First-principles data

At the r2SCAN+U level, Mn3Mg2O8 (space group P63mc, no. 186) shows a net magnetization of 0.7 μB per atom.

According to r2SCAN, from the optical spectrum, Hf3SnN (space group Cmcm) has an ωp,intra of 3.53 eV.

At the r2SCAN+rVV10 level, ZnBa2Sb2 (space group Ibam, no. 72) shows an atomic volume of 36 A^3/atom. Experimentally, it has a volume of 35.37 Å³/atom (200 K, diffraction).

At the r2SCAN, with independent particles level, Ag2Se (space group P212121) shows a thin-film extinction coefficient (k) at λ = 365 nm of 1.93 and a refractive index n of the film at 365 nm of 2.77.